First-principles data

When elpasolite Cs<sub>2</sub>KInF<sub>6</sub> is calculated with r2SCAN, of the electrons alone, at long wavelengths, the refractive index is 1.480 and the birefringence Δn is 0.000.
When tetragonal CuGaGe<sub>2</sub>P<sub>4</sub> (I-42m, #121) is calculated with hybrid DFT (HSE06), the net spin moment is 0.00 μB/atom.
We ran G0W0 with spin-orbit coupling on monoclinic LiSr<sub>2</sub>ReN<sub>4</sub> (P2<sub>1</sub>/m, #11) and found that its computed VBM–CBM gap is 3.33 eV.
We ran r2SCAN+rVV10 on BiSeBr (Pnma) and found that its low-frequency dielectric constant is 33.4.
We ran rev-vdW-DF2 on hexagonal LiB<sub>3</sub>N<sub>3</sub>Br (P-6, #174) and found that its ρ is 2.32 g/cc and its E<sub>compound</sub> − E<sub>competing</sub> phases is 45 meV per atom.
We ran r2SCAN+D4 on La2GeBr2 (P-3m1) (temperature: 300) and found that its four-phonon contribution to the total scattering rate of heat-carrying phonons at 300 K (BTE, r2SCAN) is 10 % and its Λ at κ<sub>cum</sub>/κ<sub>L</sub> = 0.5 (r2SCAN phonon BTE, 300 K) is 32.5 nm.
We ran DFT (r2SCAN) on NbNiSn (P63mc) and found that its net spin moment is 0.00 μB/atom.
We ran hybrid DFT (HSE06) on Ba3TaCuAs4 (Pmc21) and found that its computed direct band gap is 1.64 eV, its ρ is 5.68 g/cc and its E<sub>compound</sub> − E<sub>competing</sub> phases is 30 meV per atom.
We ran DFT (r2SCAN) on tetragonal Nb<sub>2</sub>Ni (I4/mcm, #140) and found that its volume-normalized absorption cross-section of a small spherical particle in water, averaged over λ = 700–1350 nm is 3.4 μm² per μm³ and its volume-normalized absorption cross-section of a small spherical particle in water, averaged over λ = 400–700 nm is 11.7 μm² per μm³.
We ran DFT (PBEsol) on perovskite SrPdH<sub>3</sub> and found that its PBEsol (∂P/∂T)_V at 300 K is 3.59 MPa/K.
When orthorhombic bismuth telluroiodide (BiTeI) (Pnma, #62) is calculated with hybrid DFT (HSE06), the computed VBM–CBM gap is 1.71 eV. Measurements on BiTeI (trigonal polar layered, P3m1) find a band gap of 0.36 eV (optical spectroscopy).
When HgCd2Br6 (C2/m) is calculated with r2SCAN+rVV10, the computed VBM–CBM gap is 2.48 eV.
When hexagonal CaSc<sub>2</sub>B<sub>6</sub> (P6/mmm, #191) is calculated with DFT (r2SCAN), the volume per atom is 10.7 Å³/atom.
When BaZr2SnO6 (R3m) is calculated with a fit to the RPA's screening (on r2SCAN's bands), the screening parameter μ is 1.39 Å⁻¹.
When Lu2Os (I4/mmm) is calculated with DFT (r2SCAN), the volume per atom is 23.1 Å³/atom.
When K2Ga2As2O7 (R-3m) is calculated with DFT (r2SCAN), the ρ is 3.48 g/cc, the E<sub>compound</sub> − E<sub>competing</sub> phases is 23 meV per atom and the E<sub>coh</sub> is 4.36 eV per atom.
When orthorhombic ScReB<sub>2</sub> (Pnma, #62) is calculated with DFT (r2SCAN), the α<sub>V</sub>/3 at 300 K (r2SCAN, full QHA) is 5.7 10⁻⁶/K and the fraction of the positive contribution to thermal expansion canceled by modes with negative Grüneisen parameters at 300 K (r2SCAN) is 0.0 %.
We ran r2SCAN with spin-orbit coupling on tetragonal PdK2I4 (#123) and found that its conduction-band-edge spin splitting calculated with r²SCAN is 0.000 meV, its valence-band-edge spin splitting calculated with r²SCAN is 0.000 meV, its linear spin-splitting coefficient at the conduction band minimum (r2SCAN) is 0.00 eV Å, its linear spin-splitting coefficient at the valence band maximum (r2SCAN) is 0.00 eV Å and its valley splitting at the valence band maximum (r2SCAN) is 0.000 meV.
When hexagonal CaGa<sub>2</sub> (P6<sub>3</sub>/mmc, #194) is calculated with DFT (PBEsol), the electron–phonon coupling constant times mean square phonon energy is 44 meV² and the logarithmic average phonon frequency ω<sub>log</sub> is 16.0 meV.
When monoclinic CuNbO<sub>3</sub> (C2/m, #12) is calculated with r2SCAN+rVV10, the net spin moment is 0.00 μB/atom.
We ran r2SCAN+rVV10 on LiYSe2 (Cm) and found that its volume per atom is 22.9 Å³/atom.
We ran r2SCAN+rVV10 on tetragonal CsNbN<sub>2</sub> (I-42d, #122) and found that its volume per atom is 20.9 Å³/atom.
We ran DFT (r2SCAN) on CdI2-type titanium ditelluride and found that its flat-surface absorptance averaged over the solar spectrum is 57 %, its −ε′/ε″ (250 nm) is 0.20, its R(250 nm) is 38 %, its luminous transmittance in daylight (10 nm film) is 48 % and its reflectance contrast between polarisations at 250 nm is 13 points.
When tetragonal AgGaSiSe<sub>4</sub> (I-4, #82) is calculated with DFT (r2SCAN), the E<sub>compound</sub> − E<sub>competing</sub> phases is 2 meV per atom.